[PET-OMAD-S (machine-learned potential)] rock-salt tin(II) selenide: V/N = 26.3 Å3/atom; vs experiment: volume 27.27 Å³/atom (diffraction)